DFT results

[B1WC] MgCu2SiS4 (Pmn21), Ge substituting for Si, 1 in 4: calculated widest band gap in the vicinity of the Fermi level = 2.594 eV, calculated E_gap (HOMO-LUMO) = 2.594 eV [lab value: undoped MgCu2SiS4 (Pmn21): band gap = 3.2 eV (powder, UV/Vis/NIR diffuse reflectance)]
[PBE0] BaSr2Ti3O9 (P4/mmm), neutral oxygen vacancy defect (v_{O}) (site 4 of 4), 30 atoms/cell (remark: doubtful: the moment doesn't fit the electron count, so bands are partly filled on this k-mesh): calculated widest band gap in the vicinity of the Fermi level = 2.315 eV, calculated E_gap (HOMO-LUMO) = 0.000 eV, M_tot per cell = 1 Bohr magnetons, largest atomic spin magnetic moment = 0.208 Bohr magnetons
[DFT (PBEsol)] KNbO3 (Amm2), niobium-site germanium (Ge_{Nb}), 1/8 substitution (remark: doubtful: the moment doesn't fit the electron count, so bands are partly filled on this k-mesh): calculated widest band gap in the vicinity of the Fermi level = 1.887 eV, calculated E_gap (HOMO-LUMO) = 0.000 eV
[hybrid DFT (HSE06)] YCuO3 (Pnma), neutral native oxygen interstitial (O_{i}), 40 atoms/cell: calculated widest band gap in the vicinity of the Fermi level = 0.996 eV, calculated E_gap (HOMO-LUMO) = 0.996 eV, M_tot per cell = 2 Bohr magnetons, largest atomic spin magnetic moment = 0.686 Bohr magnetons
[DFT (PBEsol)] Mg6ZrO8 (Fm-3m): calculated widest band gap in the vicinity of the Fermi level = 4.313 eV, calculated E_gap (HOMO-LUMO) = 4.313 eV
[hybrid DFT (HSE06)] 2H delafossite CuAlO2, aluminum-site platinum (Pt_{Al}), x_Pt = 25%: calculated widest band gap in the vicinity of the Fermi level = 1.344 eV, calculated E_gap (HOMO-LUMO) = 0.000 eV
[r2SCAN+rVV10] TlNiGaF6 (P312): calculated widest band gap in the vicinity of the Fermi level = 3.442 eV, calculated E_gap (HOMO-LUMO) = 3.442 eV
[hybrid DFT (HSE06)] Y4Sc3InN8 (R3m), neutral N vacancy (site 1 of 8), 48-atom cell: calculated widest band gap in the vicinity of the Fermi level = 0.776 eV, calculated E_gap (HOMO-LUMO) = 0.000 eV
[r2SCAN+rVV10] NaLi2AcP2 (P-3m1), neutral interstitial hydrogen atom (H_{i}), 54 atoms/cell (remark: doubtful: the moment doesn't fit the electron count, so bands are partly filled on this k-mesh): calculated widest band gap in the vicinity of the Fermi level = 1.186 eV, calculated E_gap (HOMO-LUMO) = 0.000 eV
[WC] LiCuAl2Se4 (I-42m), aluminum-site gallium (Ga_{Al}), 1/8 substitution: calculated widest band gap in the vicinity of the Fermi level = 1.066 eV, calculated E_gap (HOMO-LUMO) = 1.066 eV
[hybrid DFT (HSE06)] Cs2KRhCl6 (Fm-3m), potassium-site barium (Ba_{K}), 1/4 substitution: calculated widest band gap in the vicinity of the Fermi level = 2.433 eV, M_tot per cell = 1 Bohr magnetons, largest atomic spin magnetic moment = 0.276 Bohr magnetons
[SCAN0] AlBr4 (P-1), bromine-site chlorine (Cl_{Br}) (site 2 of 4), x_Cl = 12.5%: calculated widest band gap in the vicinity of the Fermi level = 4.526 eV, calculated E_gap (HOMO-LUMO) = 4.526 eV
[rVV10] monoclinic As2Te3: calculated widest band gap in the vicinity of the Fermi level = 0.331 eV, calculated E_gap (HOMO-LUMO) = 0.331 eV [lab value: band gap = 1.0 eV (298 K)]
[hybrid DFT (HSE06)] RbK4CuO2Se (P4/mmm), neutral copper vacancy defect (v_{Cu}), 36 atoms/cell: calculated widest band gap in the vicinity of the Fermi level = 1.301 eV, M_tot per cell = 1 Bohr magnetons, largest atomic spin magnetic moment = 0.444 Bohr magnetons
[hybrid DFT (HSE06)] Mg3Cd3Zn2O8 (Amm2), neutral magnesium vacancy defect (v_{Mg}) (site 2 of 3), 32 atoms/cell (remark: doubtful: the run may have ended in a false, metastable or unconverged electronic or spin state): calculated widest band gap in the vicinity of the Fermi level = 1.537 eV, calculated E_gap (HOMO-LUMO) = 0.000 eV, largest atomic spin magnetic moment = 0.392 Bohr magnetons
[PBEsol+D3(BJ)] SnSi5C6 (C222): calculated widest band gap in the vicinity of the Fermi level = 1.321 eV, calculated E_gap (HOMO-LUMO) = 1.321 eV
[hybrid DFT (HSE06)] thortveitite-type Sc2Ge2O7, germanium-site indium (In_{Ge}), 1/6 substitution: calculated widest band gap in the vicinity of the Fermi level = 3.264 eV, calculated E_gap (HOMO-LUMO) = 2.553 eV, M_tot per cell = 1 Bohr magnetons, largest atomic spin magnetic moment = 0.728 Bohr magnetons
[DFT (r2SCAN)] KCl3 (P-1), I substituting for Cl (4-fold site), 1 in 24: calculated widest band gap in the vicinity of the Fermi level = 2.148 eV, calculated E_gap (HOMO-LUMO) = 2.148 eV
[hybrid DFT (HSE06)] Zn8S7Se (P-4m2): calculated widest band gap in the vicinity of the Fermi level = 3.016 eV, calculated E_gap (HOMO-LUMO) = 3.016 eV
[B1WC] RbCuCl3 (C2/c), neutral interstitial lithium atom (Li_{i}), 40 atoms/cell (remark: doubtful: the moment doesn't fit the electron count, so bands are partly filled on this k-mesh): calculated widest band gap in the vicinity of the Fermi level = 2.951 eV, calculated E_gap (HOMO-LUMO) = 0.000 eV, M_tot per cell = 4 Bohr magnetons, largest atomic spin magnetic moment = 0.575 Bohr magnetons
[DFT (r2SCAN)] In7AlP4As4 (Cm), Se substituting for P (site 2 of 4), 1 in 12: calculated widest band gap in the vicinity of the Fermi level = 0.339 eV, calculated E_gap (HOMO-LUMO) = 0.000 eV
[DD-r2SCANH] kesterite-type Cu2ZnSnS4, tin-site bismuth (Bi_{Sn}), 1/5 substitution: calculated widest band gap in the vicinity of the Fermi level = 0.818 eV, calculated E_gap (HOMO-LUMO) = 0.018 eV, M_tot per cell = 1 Bohr magnetons, largest atomic spin magnetic moment = 0.115 Bohr magnetons
[DD-RSH-CAM] wurtz-stannite Cu2CdSiS4, cadmium-site palladium (Pd_{Cd}), 1/4 substitution: calculated widest band gap in the vicinity of the Fermi level = 1.715 eV, calculated E_gap (HOMO-LUMO) = 0.906 eV [lab value: undoped Cu2CdSiS4 (orthorhombic, Pmn21): band gap = 2.45 eV]
[GAM] RbGaBr6 (P1): calculated widest band gap in the vicinity of the Fermi level = 2.300 eV, calculated E_gap (HOMO-LUMO) = 2.300 eV